Calculations on ordered CaTe0.5Se0.5 [R-3m] with r2SCAN+rVV10 yield a shear modulus of 32 GPa and a modulus of elasticity in tension of 78 GPa.

With r2SCAN+rVV10, we obtain for LiLu(CN2)2 [Pbcn] a magnetic moment of 0.00 μ_B/atom.

As measured, CdBaO2 (Pnma) has a volume of 16.86 Å³/atom (diffraction). Calculations on CdBaO2 [P-4m2] with r2SCAN+U yield a volume of 18.0 Å^3/atom.

Calculations on AuCs4I3 [P4/mmm] with r2SCAN+rVV10 yield a magnetic moment of 0.00 μ_B/atom.

With HSE06 hybrid DFT, we obtain for Cu2MgTiO4 [C2/m] a volume of 11.4 Å^3/atom.

Calculations on antiperovskite ZnNi3N with DFT (PBEsol) yield a shear modulus of 78 GPa and a modulus of elasticity in tension of 210 GPa.

With r2SCAN meta-GGA, we obtain for Rh2Sc5 [C2/c] a heat of formation of -0.62 eV per atom.

Calculations on ordered Mg0.5Zn0.5O [Fd-3m] with r2SCAN meta-GGA yield an incompressibility of 179 GPa.

With r2SCAN meta-GGA, we obtain for Ba2HfOsO6 [Fm-3m] a maximum local magnetic moment of 0.99 μB, a spontaneous magnetization of 0.17 T, a Fermi-level spin polarization magnitude of 100 % and a lowest energy among non-FM spin configurations, referenced to FM of 74 meV per magnetic atom.

With r2SCAN meta-GGA, we obtain for Y4Cu33 [P-3m1] a volume of 13.4 Å^3/atom.

With r2SCAN+rVV10, we obtain for SnMg7Ag2Te10 [P2] a shear modulus of 12 GPa and a modulus of elasticity in tension of 32 GPa.

With r2SCAN meta-GGA, we obtain for ZrSiAs [P4/nmm] a density ρ of 5.92 g/cm3, a ΔE vs. competing phases of 64 meV per atom, a cohesive energy Ec of 5.23 eV per atom and a density of states at the Fermi level of 0.30 per eV per atom.

Calculations on Bi7BePd16 [P-1] with DFT (PBEsol) yield a heat of formation of -0.26 eV per atom.

Calculations on the (111) surface of Pt2GeSi [P21/m] with r2SCAN meta-GGA yield an E_vac − EF of 4.96 eV.

With r2SCAN+rVV10, we obtain for ordered Cs0.5Li0.5Zn6Al [Amm2] a ΔE vs. competing phases of 44 meV per atom and a density of states at the Fermi level of 0.24 per eV per atom.

Calculations on W2TiC3 [P6_3/mmc] with r2SCAN meta-GGA yield a volume of 10.2 Å^3/atom.

With r2SCAN meta-GGA, we obtain for CaGa2O7B2 [R-3c] a density ρ of 3.16 g/cm3, a ΔE vs. competing phases of 38 meV per atom and a cohesive energy Ec of 5.88 eV per atom.

Calculations on RuC4O2N2 [R-3m] with r2SCAN meta-GGA yield a density ρ of 1.89 g/cm3 and a cohesive energy Ec of 6.04 eV per atom.

With PBEsol, at the ground state's structure, we obtain for MgYLiB2N4 [P2/m] an estimated depth of the Ce³⁺ 5d level below the conduction band edge of 0.39 eV.

With r2SCAN meta-GGA, we obtain for Bi2PbSr2Si3O12 [P2_1/m] a magnetic moment of 0.00 μ_B/atom.

With r2SCAN meta-GGA, we obtain for K3AuO2 [R-3c] a theoretical smallest direct band-gap energy Eg,dir of 2.76 eV.

Calculations on Zn5CuS5Cl [Pmc2_1] with r2SCAN+rVV10 yield a Wulff-averaged surface energy of 0.37 J/m2, a percentage of total facet area from the dominant form in the equilibrium morphology of 63 %, a flatness of the Wulff polyhedron of 2.89 and a formation energy of a 5 nm nanoparticle of -0.824 eV per atom.

Calculations on Li_i in VAg3O4 [C2/c] with r2SCAN meta-GGA yield a volume occupied by a single inserted Li atom of 7.3 Å^3 and a difference in total cell magnetic moment (with minus without one interstitial Li atom) of 0.00 μB.

Calculations on the (10-1) surface of Ag15Cd8ZnGe7BSe32 [P1] with r2SCAN meta-GGA yield a surface energy σ of 0.31 J/m2.